Pb₄SSe₂Te (R3m), +1% (0001) biaxial strain by LAK → hole mass (harmonic mean over directions) 0.174 m_e
Al₄As₃P (P-43m) by r2SCAN meta-GGA → formation energy -0.66 eV/atom
trigonal Se, uniaxially strained by -2.25% along [11-20] by revPBE+D3 → hole mass (harmonic mean over directions) 0.310 m_e, energy relative to the unstrained cell 0.881 meV/atom, uniaxial stress, positive in tension -0.472 GPa; vs measured: unstrained Se (trigonal, P3121): hole mass = 1.4 m_e (density-of-states)
PdNi₃Ge₄ (Pm) by GGA-PBEsol → volume 13.8 Å³/atom
YAl₅N₆ (P-3m1) by GW (G0W0@PBE) → calculated smallest direct gap 2.125 eV
chalcopyrite AgGaSe2 (I-42d) by PBE+D3 → bulk modulus 57 GPa; vs measured: bulk modulus = 65 GPa (chalcopyrite)
α-Bi₂O₃ (P2₁/c), -3% (010) biaxial strain by AM05 → hole mass (harmonic mean over directions) 1.198 m_e
Ga3AlO6 (Cm), -2% uniaxial strain along [010] by HSE06@PBE → calculated band gap 4.61 eV; vs measured: Al0.5Ga1.5O3 (alloy, monoclinic beta, C2/m): band gap = 5.15 eV (film, XPS energy loss onset)
MnRuO₃ (R3c), -1% (0001) biaxial strain by RPBE → net magnetic moment 0.60 μB/atom
GaAl₃O₆ (R-3) by GGA-PBE → volume 9.6 Å³/atom
Sr₂ZrRuO₆ (P4/mbm), uniaxially strained by +2% along [110] by DFT-LDA → mean transverse strain -0.529 %
yuanjiangite (AuSn), -4.5% (11-20) biaxial strain by GGA-PBEsol → lowest optical phonon at the zone centre (negative if imaginary) 42.10 cm⁻¹
PtAgCuAl (Pmmm) by GGA-PBEsol → volume 14.2 Å³/atom
CoPtNi₂Si₄ (Pm) by GGA-PBE → formation energy -0.54 eV/atom
Zn2Cd2SeTe3 (R3m) by GGA-PBE → volume 31.2 Å³/atom
hcp Ru by GFN1-xTB (tight binding) → lowest optical phonon at the zone centre (negative if imaginary) 157.6 cm⁻¹